Simulation summary

Formula  Space group  System  Theory  Remark  Result  measured
CsVBr3  P6_3/mmc  +1.5% biaxial strain in the (10-10) plane  DFT-PBEsol  not the ground state  volume 31.4 Å^3/atom  unstrained CsVBr3 (P63/mmc): volume 31.36 Å³/atom (diffraction)
TiMoN  P2_1/c  -  DFT-PBEsol  -  volume 11.9 Å^3/atom  -
PdNi  R-3m  -  DFT-PBEsol  -  unit cell dimension a 2.651 Å; lattice parameter c 12.52 Å; crystallographic density D_x 10.80 g/cm3; average nearest-neighbor distance 2.587 Å; shortest Pd nearest-neighbour distance 2.587 Å; longest Pd–neighbour distance in the first coordination sphere 2.651 Å  -
Ge2HfTiO6  I4mm  at 6 GPa  DFT (LDA)  -  electron effective mass m* 0.44 m0  -
ordered NiGe0.25Si0.75  Amm2  -0.75% biaxial strain in the (001) plane  DFT-r2SCAN  -  volume 11.7 Å^3/atom  -
Hg3S2Te  P3m1  -  PET-OMAD-S (machine-learned potential)  -  elastic stiffness constant C44 9.38 GPa; Hill-averaged Poisson ratio 0.388; aggregate compressional wave velocity V_P 2.897 km s⁻¹; isotropic aggregate V_S 1.240 km s⁻¹; elastic-constant Debye temperature T_D 137.0 K  -
MnBi2Se4  C2/m  -0.5% biaxial strain in the (001) plane  DFT-PBEsol  -  volume 25.3 Å^3/atom  -
LuYCu6  R-3m  -  MACE-MPA-0 (machine-learned potential)  without LO-TO splitting  highest Γ-point phonon frequency 208 1/cm  -
β-P4S5  -  +1.5% uniaxial strain along [001]  r2SCAN+D3(BJ)  doubtful  electron effective mass m* 0.87 m0  -
Mg2Pb2SeTe3  Fmm2  -  GLLB-SC  -  calculated VBM–CBM gap 1.72 eV  -
ordered Al0.8In0.2N  Immm  -  DFT-PBEsol  -  crystallographic density D_x 5.268 g/cm3; average nearest-neighbor distance 2.024 Å; unit cell dimension a 2.940 Å; b-axis length 4.222 Å; lattice parameter c 14.87 Å; mean distance between the aluminum site and the 6 closest atoms 2.074 Å  -
orthorhombic perovskite RbNbO3  -  -1% biaxial strain in the (001) plane  PET-MAD-S 1.6 (machine-learned potential)  -  volume 13.7 Å^3/atom  unstrained RbNbO3 (Amm2): volume 13.63 Å³/atom (300 K, diffraction)
LuGaAl2O6  R3  -  SevenNet-l3i5 (machine-learned potential)  -  volume 10.2 Å^3/atom  -
LaB6  Pm-3m  -  PET-OMAD-S (machine-learned potential)  -  elastic stiffness constant C11 277.0 GPa; elastic stiffness constant C12 156.5 GPa; elastic stiffness constant C44 -193.6 GPa  C11 453.3 GPa (single crystal, 300 K, sound velocity), C12 18 GPa (single crystal, 200 K, ultrasonic), C44 90.1 GPa (single crystal, 300 K, sound velocity)
ordered MoS0.25Te1.75  Cm  -  rev-vdW-DF2  -  enthalpy of formation -0.33 eV/atom  -
SrBaNb2O6  Fm-3m  -  DFT-PBE  -  calculated VBM–CBM gap 0.00 eV  -